Calculations on LaPdAl3 (I4mm) with PET-MAD-S 1.6 (machine-learned potential) yield a stiffness matrix element C44 of 44.46 GPa, a Hill-averaged Poisson ratio of 0.295, an aggregate compressional wave velocity V_P of 4.854 km s⁻¹, a polycrystalline transverse sound velocity of 2.619 km s⁻¹ and a Debye temperature from elastic constants of 318.7 K. With PBE, we obtain for Ti (Fm-3m) (+0.8% uniaxial strain along [110]) a near-Fermi-level density of states (DOS, window half-width ≈ 0.2 eV) of 1.735 states/eV per atom, an average Fermi velocity of 3.361 10⁵ m/s, an energy relative to the unstrained structure of 0.251 meV atom⁻¹ and a stress along the uniaxial loading direction (positive for tension) of 0.868 GPa. Calculations on purple plague (AuAl2) (Fm-3m) (-0.5% uniaxial strain along [111]) with EAM (force field) (remark: without LO-TO splitting) yield a highest phonon wavenumber at q = 0 (without LO–TO splitting) of 192 cm-1. With rev-vdW-DF2, we obtain for Pt3Se4Te2 (P3m1) (+1% isotropic strain within the (0001) plane) a near-Fermi-level density of states (DOS, window half-width ≈ 0.2 eV) of 0.345 states/eV per atom, an energy relative to the unstrained structure of 2.167 meV atom⁻¹ and a mean in-plane stress σ_∥ (positive = tensile) of 1.591 GPa. With EAM (force field), we obtain for TaTi2Co6 (C222) (remark: without LO-TO splitting) a highest phonon wavenumber at q = 0 (without LO–TO splitting) of 315 cm-1. With PET-MAD-S 1.6 (machine-learned potential), we obtain for ordered In0.25Ga0.75Sb (P-4m2) a cell volume per atom of 30 Å3/atom. Calculations on Rb2MnF6 (Fm-3m) with PBEsol yield a total magnetic moment per atom of 0.3 μ_B/atom. With PBEsol, we obtain for Ba2La2MnO6 (I4/mmm) (-1.5% strain along [110], no Poisson relaxation) a highest spin magnetic moment among all atomic sites of 3.420 μB, an energy relative to the unstrained structure of 2.458 meV atom⁻¹ and a stress along the uniaxial loading direction (positive for tension) of -2.908 GPa. With r²SCAN+rVV10, we obtain for PdSeS (P21/c) (-1% uniaxial strain along [001]) a cell volume per atom of 20 Å3/atom. With HSEsol, we obtain for ordered In0.5Ga0.5N (P3m1) (2 GPa) a calculated band gap of 1.3 eV. Experiment gives In0.5Ga0.5N (alloy, wurtzite, P63mc) a band gap of 1.75 eV (film, 295 K, optical absorption). Calculations on body-centered cubic molybdenum (+1.5% isotropic strain within the (001) plane) with LAK yield a near-Fermi-level density of states (DOS, window half-width ≈ 0.2 eV) of 0.538 states/eV per atom and an average Fermi velocity of 8.312 10⁵ m/s. With PBEsol, we obtain for Fe2PtPd (Pmm2) a calculated band gap of 0.0 eV. Calculations on Cu2InGaO4 (C2/m) with PBEsol (remark: doubtful) yield a low-frequency dielectric constant of 10. Calculations on 3R-molybdenum disulfide (R3m) (-1% isotropic strain within the (0001) plane) with r2SCAN yield a m_e* of 0.57 m₀. As measured, MoS2 (P63/mmc) has an electron mass of 0.85 m_e (approximate, electron-doped surface layer, density of order 1e13 cm-2, ARPES). With PBE+D3(BJ), we obtain for a sheet of BiSb3Se3Te3 (+3% uniaxial strain in its plane, at right angles to a shortest lattice vector) (remark: doubtful) an electron affinity χ of 4.9 eV. With LDA, we obtain for Bi2CoNiO6 (P4mm) a total magnetic moment per atom of 0.0 μ_B/atom. With PBEsol, we obtain for hcp scandium (+2.25% isotropic strain within the (10-10) plane) a wavenumber of the lowest-lying optical phonon at the Brillouin zone centre (negative if imaginary) of 128.5 cm-1. Calculations on In2GaAlO6 (R3) with r²SCAN+D4 yield a calculated band gap of 2.9 eV. With r2SCAN, we obtain for GeSiCSn (Cm) (+1.5% isotropic strain within the (100) plane) a near-Fermi-level density of states (DOS, window half-width ≈ 0.2 eV) of 0.276 states/eV per atom. With PBEsol, we obtain for rock-salt titanium nitride (+0.75% isotropic strain within the (001) plane) a cell volume per atom of 9 Å3/atom. In the lab, unstrained TiN (Fm-3m) shows a volume of 9.51 Å³/atom (diffraction). Calculations on WMoN2 (Pmc21) (+3% biaxial strain in the (100) plane, other dimensions held) with PBEsol yield a near-Fermi-level density of states (DOS, window half-width ≈ 0.2 eV) of 0.486 states/eV per atom, an energy relative to the unstrained structure of 49.14 meV atom⁻¹ and a mean in-plane stress σ_∥ (positive = tensile) of 24.54 GPa. Calculations on ordered AlAs0.5Sb0.5 (P-4m2) with LDA yield a stiffness matrix element C13 of 47.52 GPa, a stiffness matrix element C33 of 95.45 GPa, a stiffness matrix element C44 of 46.04 GPa, a Hill-averaged Poisson ratio of 0.261, an empirically estimated Vickers hardness of 5.514 GPa and an aggregate compressional wave velocity V_P of 5.235 km s⁻¹. With r2SCAN, we obtain for full-Heusler TiRu2Al a stiffness matrix element C44 of 98.99 GPa, a Hill-averaged Poisson ratio of 0.306, an aggregate compressional wave velocity V_P of 6.592 km s⁻¹, a polycrystalline transverse sound velocity of 3.487 km s⁻¹ and a Debye temperature from elastic constants of 483.1 K. With PBE, we obtain for Cd2HgS3 (P3m1) a stiffness matrix element C33 of 86.37 GPa, a stiffness matrix element C44 of 14.73 GPa, an aggregate compressional wave velocity V_P of 3.714 km s⁻¹ and a Debye temperature from elastic constants of 198.2 K. Calculations on Li6GeWS8 (P-42m) with RPBE yield a cell volume per atom of 30 Å3/atom. Calculations on CaPbNb2O6 (P4/mmm) with PW91 yield a near-Fermi-level density of states (DOS, window half-width ≈ 0.2 eV) of 0.329 states/eV per atom. Calculations on rock-salt rubidium bromide (-1% strain applied along the [001] axis) with HSE06@PBE yield a calculated band gap of 5.5 eV. In experiments on unstrained RbBr (rocksalt, Fm-3m), the band gap is 7.4 eV. Calculations on LaIr3GeSi (P6_3/mmc) with PBEsol yield a density of 13.29 g/cm3, a mean nearest-neighbour (NN) spacing of 2.604 angstrom, a lattice constant a of 5.599 angstrom and a unit cell dimension c of 7.515 angstrom. With HSE06, we obtain for TaVS5 (Pmn2_1) a calculated minimum vertical band gap of 1.609 eV. Calculations on In3AsSb2 (P3m1) with PET-MAD-S 1.6 (machine-learned potential) yield an E_form of -0.3 eV per atom. Calculations on ordered Sn0.2Ge0.8Se0.4Te0.6 (I4mm) with HSE06 yield a calculated minimum vertical band gap of 0.718 eV. Calculations on SrRu2PbO6 (P4/mmm) (2 GPa) with r²SCAN+rVV10 yield a calculated band gap of 0.0 eV.